DFT results

compound  space group  system  theory  remark  highest Γ-point phonon frequency [cm⁻¹]  measured
Al4SiC4  P63mc  +1% uniaxial strain along [1-100]  DFT-r2SCAN  without LO-TO splitting  915  -
Mo3Ni2 intermetallic  C2/m  -  DFT-HSE06  without LO-TO splitting  275  -
Mg4PdTl  I422  -  DFT-PBEsol  without LO-TO splitting  255  -
Li2PbTe3 (lithium lead telluride)  Imm2  -  DFT-PBEsol  without LO-TO splitting  353  -
WVPd4 intermetallic  P4/mmm  -  DFT-PBEsol  without LO-TO splitting  284  -
Ti2Nb4C3 (titanium niobium carbide)  P-3m1  -  PET-OMAD-S (machine-learned potential)  without LO-TO splitting  643  -
alpha-V2O5  -  (100) in-plane biaxial strain of +3%  r²SCAN+D3(BJ)  without LO-TO splitting  1052  unstrained V2O5 (Pmmn): highest zone-centre phonon = 992 cm⁻¹ (Raman spectroscopy)
Cs2K2Mg4SbAs3  I4mm  -1.5% biaxial strain in the (001) plane  DFT-HSE06  without LO-TO splitting  321  -
Cd4SSeTe2  R3m  +1% biaxial strain in the (0001) plane  DFT-HSE06  without LO-TO splitting  267  -
YRhC2 (yttrium rhodium carbide)  Amm2  [010] axis strained uniaxially by -2%  PET-MAD-S 1.6 (machine-learned potential)  without LO-TO splitting  1442  -
In3BN2SbP  Cm  -  DFT-r2SCAN  without LO-TO splitting  822  -
Y2MnCo2 intermetallic  Immm  -  DFT-r2SCAN  doubtful; without LO-TO splitting  190  -
YRh2Sn  I4/mmm  -  HISS  without LO-TO splitting  221  -
SrPdCuGe2 (strontium palladium copper germanide)  I-4m2  under 8 GPa  DFT-r2SCAN  without LO-TO splitting  236  -
VTaMoRu intermetallic  P4mm  -  DFT-PBEsol  without LO-TO splitting  308  -
W3Ru intermetallic  Immm  -  DFT-r2SCAN  without LO-TO splitting  213  -